DFT results

As measured, BaSe3 (P-421m) has a volume of 28.15 Å³/atom (diffraction). When tetragonal barium triselenide (BaSe₃) [No. 113] is calculated with AM05, the volume is 27.6 Å³ per atom.